WC gives NiS in Fm-3m, no. 225 (-1% biaxial strain in the (001) plane) a Fermi velocity averaged over the Fermi surface of 7.099 10⁵ m/s.
PBE predicts that InTe in I4/mcm, no. 140 has a V/N of 33.6 Å³ per atom. In experiments on InTe (Fm-3m), the volume is 29.22 Å³/atom (diffraction).
PBEsol predicts that ScBiO3 in Cc, no. 9 (-3.6% biaxial strain in the (100) plane, other dimensions held) has a mean distance to the closest neighbouring atom of 2.076 Å, a distance from oxygen to the closest atom in its first coordination shell of 2.033 Å and a maximum first-shell bond length around oxygen of 2.361 Å.
EAM (force field) predicts that AlAgCu2 in P-3m1 has a K0 of 98 GPa.